LDA run on lanthanum tantalate (LaTaO4) [P-4m2] (remark: without LO-TO splitting) finished: ω_max(Γ) = 667 cm⁻¹ [measured: LaTaO4 (P21/c): highest zone-centre phonon 832 cm⁻¹ (polycrystal, 97.5% dense, infrared reflectivity fit)]
EAM (force field) run on Ti2WAl9 [P4/mmm] (remark: without LO-TO splitting) finished: ω_max(Γ) = 290 cm⁻¹
SevenNet-0 (machine-learned potential) run on AuCuIn [P63/mmc] (remark: without LO-TO splitting) finished: ω_max(Γ) = 140 cm⁻¹
PET-MAD-S 1.6+D3(BJ) (machine-learned potential) run on Cs2SiF6 [Fm-3m] (remark: without LO-TO splitting) finished: ω_max(Γ) = 724 cm⁻¹ [measured: highest zone-centre phonon 723 cm⁻¹ (powder, infrared absorption in Nujol mull)]
PBEsol run on WMoSe4, freestanding sheet (remark: without LO-TO splitting) finished: ω_max(Γ) = 343 cm⁻¹
PET-OMAD-S (machine-learned potential) run on aluminum diboride (AlB2) [P6/mmm], +0.75% biaxial strain in the (10-10) plane (remark: without LO-TO splitting) finished: ω_max(Γ) = 937 cm⁻¹ [measured: unstrained AlB2 (hexagonal AlB2-type, P6/mmm): highest zone-centre phonon 980 cm⁻¹ (Raman scattering)]
GFN1-xTB (tight binding) run on Sn4Si3C [Pm] (remark: without LO-TO splitting) finished: ω_max(Γ) = 754 cm⁻¹
PBEsol run on Ge9Si [R3m] (remark: without LO-TO splitting) finished: ω_max(Γ) = 388 cm⁻¹
LDA run on orthorhombic germanium monosulfide (remark: without LO-TO splitting) finished: ω_max(Γ) = 305 cm⁻¹
MACE-MPA-0 (machine-learned potential) run on LaGd3O6 [P3m1] (remark: without LO-TO splitting) finished: ω_max(Γ) = 520 cm⁻¹
PBEsol run on zinc telluride (ZnTe), +1.6% biaxial strain in the (001) plane (remark: without LO-TO splitting) finished: ω_max(Γ) = 177 cm⁻¹ [measured: unstrained ZnTe (F-43m): highest zone-centre phonon 176.8 cm⁻¹ (inelastic neutron scattering at room temperature)]
PET-MAD-S 1.6 (machine-learned potential) run on InAl2P2N [P3m1] (remark: without LO-TO splitting) finished: ω_max(Γ) = 553 cm⁻¹